Calculated properties

1. Cu2InScO4 (space group P2/m): DFT (PBE) volume 13.8 A^3/atom
2. rhombohedral Sc3GaO6 (space group R3): PET-OMAD-S (machine-learned potential) volume 11.1 A^3/atom
3. tetragonal SnAu3 (space group I4/mmm): PET-OMat-S (machine-learned potential) volume 19.6 A^3/atom
4. monoclinic AlBN2 (space group C2/m), at 4.5 GPa: HSE06@PBE calculated lowest direct band-gap energy E_dir 4.056 eV
5. tetragonal CoPtSn4 (space group P4/mmm): RPBE E_form -0.12 eV/atom
6. HfZrCl6 (space group P312): PBE+D3(BJ) length of lattice vector a 6.038 Å, lattice parameter c 6.038 Å, density 4.201 g/cm^3, mean NN distance 2.506 Å, distance from chlorine to the closest atom in its first coordination shell 2.501 Å, longest Cl bond length in the first coordination shell 2.544 Å
7. trigonal Ga5AlN5P (space group P3m1), at 4 GPa: PET-OMAD-S (machine-learned potential) volume 12.1 A^3/atom
8. orthorhombic CuGaSTe (space group I2_12_12_1), -1.6% biaxial strain in the (010) plane: PBE+D3(BJ) (remark: doubtful: the gap is so narrow that the bands may be inverted) me* 0.06 m_0
9. InGaTe2, nanosheet: HSE06@PBE (remark: doubtful) conduction band minimum below the vacuum level 3.67 eV
10. rhombohedral ScAlN2 (space group R-3m): DFT (PBE) static relative permittivity 37.0
11. Hf2W (space group Cmmm), -1.2% uniaxial strain along [010]: DFT (PBEsol) D(E) averaged from about 0.2 eV below to about 0.2 eV above EF 1.300 states/eV per atom, E_strain 1.457 meV atom⁻¹, σ_uniaxial (tensile > 0) -1.973 GPa
12. rock-salt mercury sulfide (space group Fm-3m), on the lattice of CdS: DFT (PBEsol) D(E) averaged from about 0.2 eV below to about 0.2 eV above EF 0.442 states/eV per atom, mean Fermi velocity ⟨vF⟩ 5.983 10⁵ m/s
13. rutile TiO2 (space group P42/mnm): DFT (PBEsol) (remark: without LO-TO splitting) highest Γ-point phonon frequency 794 cm⁻¹; vs observed: highest zone-centre phonon = 826 cm⁻¹ (rutile, Raman-active B2g mode)
14. orthorhombic TaNb (space group Cmmm): DFT (PBE) E_form 0.01 eV/atom
15. orthorhombic Ga2AsSb (space group Pmn2_1): DFT (PBEsol) Debye temperature from elastic constants 284.7 K
16. orthorhombic ZrOHCl (space group Pmm2), +0.8% biaxial strain in the (001) plane: DFT (PBE) volume 14.5 A^3/atom
17. Ti3Fe3B (space group Fd-3m): DFT (PBE) magnetic moment per atom 0.57 Bohr magnetons per atom
18. tetragonal Ca2ZrTiO6 (space group P4/mmm): HSE06 hybrid DFT calculated band gap 3.10 eV
19. tetragonal zirconium disulfide (ZrS2) (space group P4_2/nmc): DFT-LDA calculated lowest direct band-gap energy E_dir 0.721 eV
20. cubic AlPb2TaO6 (space group Fm-3m): DFT (PBEsol) hole conductivity effective mass (directional harmonic mean) 0.429 m_0
21. hexagonal Y2ScAlO6 (space group P-6m2), +1% biaxial strain in the (0001) plane: HSEsol calculated lowest direct band-gap energy E_dir 4.849 eV
22. zinc-blende copper(I) bromide, +1.6% uniaxial strain along [110], other dimensions held: DFT (PBEsol) calculated band gap 0.41 eV; vs observed: unstrained CuBr (zinc blende, F-43m): band gap = 3.05 eV (298 K)
23. TbH2 (space group Fm-3m), -0.75% biaxial strain in the (111) plane: DFT (PBEsol) (remark: not the ground state) volume 11.4 A^3/atom; vs observed: unstrained TbH2 (Fm-3m): volume = 12.03 Å³/atom (diffraction)
24. tetragonal zirconium germanate (ZrGeO4) (space group I-4m2): SevenNet-0 (machine-learned potential) G_Hill 48.26 GPa, Hill Young's modulus EH 131.8 GPa, elastic tensor component C11 246.9 GPa, elastic tensor component C12 107.7 GPa, elastic tensor component C13 134.7 GPa, elastic tensor component C33 221.3 GPa
25. rhombohedral InSc4N5 (space group R-3m): PET-OMat-S (machine-learned potential) elastic tensor component C44 106.3 GPa, ν (Hill average) 0.227, polycrystalline P-wave velocity 8.295 km/s, S-wave velocity of the polycrystalline material 4.929 km/s, Debye temperature from elastic constants 713.2 K
26. TiWO5 (space group Pmc21): DFT (PBE) calculated lowest direct band-gap energy E_dir 2.304 eV
27. CsBiO2 (space group C2/c), on the lattice of RbBiO2: DFT (PBE) lowest ω_opt(Γ) (< 0 if imaginary) 47.31 cm⁻¹
28. orthorhombic MgZn2S2Te (space group Imm2): MACE-MPA-0 (machine-learned potential) volume 24.3 A^3/atom
29. tetragonal RhAgCd4 (space group I4/mmm): MACE-MPA-0 (machine-learned potential) G_Hill 29.27 GPa, Hill Young's modulus EH 75.80 GPa, ν (Hill average) 0.295, polycrystalline P-wave velocity 3.569 km/s, S-wave velocity of the polycrystalline material 1.926 km/s, Debye temperature from elastic constants 224.5 K
30. tetragonal Pd5CdSe (space group P4/mmm): DFT (PBEsol) (remark: without LO-TO splitting) highest Γ-point phonon frequency 220 cm⁻¹
31. rhombohedral RbO3Cl (space group R3m), -0.8% uniaxial strain along [1-100]: PBE0 calculated lowest direct band-gap energy E_dir 7.777 eV
32. tetragonal HfZrGe2O8 (space group I-4), +1% biaxial strain in the (001) plane: DFT (PBE) relative change in the (001) interplanar spacing -0.836 %